formula, symmetry, system, expt., theory, remark, computed band gap [eV]
K4CaZnTe4, I222, -, -, HSE06, -, 2.95
La3Lu, Pm-3m, -, -, r2SCAN, -, 0.00
CaSO4, I222, -, -, HSE06, -, 7.65
Ni3ZnInS2, R-3m, -, -, r2SCAN, -, 0.00
Pb3O2(SO4), P2_1/m, -, -, r2SCAN+rVV10, -, 3.24
Na3BO3, Cmc21, -, -, PBEsol, -, 3.05
cubic Cs3AlF6, -, -, -, HSE06, -, 8.59
CaSn2N2, P-3m1, -, -, optB86b-vdW, -, 1.08
KBH4, F-43m, -, -, HSE06, -, 7.48
Al2SnI2, I-4m2, -, -, r2SCAN+rVV10, -, 0.79
LiZr2Pb, F-43m, -, -, r2SCAN, -, 0.00
LiNbRhIn, F-43m, start: r²SCAN, -, GW (G₀W₀@r2SCAN), -, 0.80
Li2TiVO4, P2/m, -, -, r2SCAN+U, -, 0.28
ThO2, Pnma, -, ThO2 (Fm-3m): band gap = 5.75 eV, DD-r2SCANH with spin-orbit coupling, -, 5.70
WZ InAs, -, -, "InAs (wurtzite, P63mc): band gap = 0.48 eV (nanostructure, 10 K, polarized photocurrent spectroscopy)", HSE06+D3, -, 0.64
Cd5Se4I2, P-4m2, start: r²SCAN, -, GW (G₀W₀@r2SCAN), -, 2.28
Ca2ScAsO6, C2/m, -, -, r2SCAN, -, 3.89
NaErMg2, Fm-3m, -, -, r2SCAN, 4f levels left out, 0.00
(CF4)(ClF), R3m, -, -, HSE06, -, 5.12
AgAlSe2, P-4m2, start: r²SCAN, AgAlSe2 (I-42d): band gap = 2.55 eV, GW (G₀W₀@r2SCAN), -, 2.18
Hf2Nb3H, I-4m2, -, -, r2SCAN, -, 0.00
Li2Pb2Te3, R-3m, -, -, HSE06, -, 1.68
CsSbSe2, P2_1/c, -, -, HSE06, -, 1.92
CsNbO3, C2/m, -, -, HSE06, -, 4.33